Computed values

When Rb2SeS4 (C2) is calculated with r2SCAN+rVV10, the heat of formation is -0.66 eV atom⁻¹.
We ran DFT (r2SCAN) on CrZr31O15N33 (P1) and found that its heat of formation is -2.30 eV atom⁻¹.
When V7Te10 (C2/m) is calculated with r2SCAN+rVV10, the heat of formation is -0.56 eV atom⁻¹.
When KInSb2 (P4_2/mnm) is calculated with r2SCAN+rVV10, the heat of formation is -0.38 eV atom⁻¹.
We ran DFT (r2SCAN) on RhPdAl2 (R-3m) and found that its heat of formation is -0.99 eV atom⁻¹.
When Fe12O13 (P1) is calculated with r2SCAN+U+rVV10, the heat of formation is -1.47 eV atom⁻¹.
We ran PBE0 on MgTiTeO6 (P312) and found that its heat of formation is -2.12 eV atom⁻¹.
We ran r2SCAN+rVV10 on Hg2(OH)F3·H2O (P2_1/m) and found that its heat of formation is -1.25 eV atom⁻¹.
When Li2MgAl4Te8 (C2) is calculated with r2SCAN+rVV10, the heat of formation is -0.75 eV atom⁻¹.
We ran r2SCAN+U on trippkeite copper(II) metaarsenite and found that its heat of formation is -1.22 eV atom⁻¹.
We ran r2SCAN+U on Cu3Ta4O12 (Im-3) and found that its heat of formation is -2.51 eV atom⁻¹.
We ran DFT (r2SCAN) on Nb2Mo2Al (R-3m) and found that its heat of formation is -0.16 eV atom⁻¹.
When palladium monogermanide (PdGe) (P4/nmm) is calculated with DFT (PBEsol), the heat of formation is -0.47 eV atom⁻¹.
When Cu5S3 (R-3m) is calculated with DFT (PBEsol), the heat of formation is -0.14 eV atom⁻¹.
When Cs8(NO2)(N3)7 (P42cm) is calculated with DFT (r2SCAN), the heat of formation is -0.29 eV atom⁻¹.
We ran r2SCAN+rVV10 on Ac3BiS3 (P2_13) and found that its heat of formation is -2.11 eV atom⁻¹.
We ran DFT (r2SCAN) on Sr3BiCuTi3O12 (R3c) and found that its heat of formation is -2.79 eV atom⁻¹.
When Ta2Re4Fe6Os (R-3m) is calculated with DFT (r2SCAN), the heat of formation is 0.01 eV atom⁻¹.
When K6PdPt(HSO3)2(SO3)2Cl4 (P1) is calculated with DFT (r2SCAN), the heat of formation is -1.61 eV atom⁻¹.
When BaZr2GeO (P4/nmm) is calculated with DFT (r2SCAN), the heat of formation is -1.47 eV atom⁻¹.
When Se33S4 (C2) is calculated with r2SCAN+rVV10, the heat of formation is 0.01 eV atom⁻¹.
When calcium manganite (CaMnO3) (R-3c) is calculated with r2SCAN+U, the heat of formation is -2.53 eV atom⁻¹. In the lab, CaMnO3 (Pnma) shows a formation enthalpy of -1238 kJ/mol (powder).
When CrTaO4 (Cmmm) is calculated with r2SCAN+U, the heat of formation is -2.85 eV atom⁻¹.
We ran DFT (r2SCAN) on Cu5Be10Co3Ga2O10 (P3m1) and found that its heat of formation is -1.89 eV atom⁻¹.